NaB3O3(OH)4 (C2/c): calculated and measured properties

Density. Calculations give 2.08 g/cm³ with r²SCAN. Measurements give 2.03 g/cm³ (ameghinite, single crystal) and 2.037 g/cm³ (ameghinite, single crystal, calculated from X-ray cell).

Volume. Calculations give 9.13 Å³/atom with r²SCAN. In the lab it is 9.30 Å³/atom (diffraction).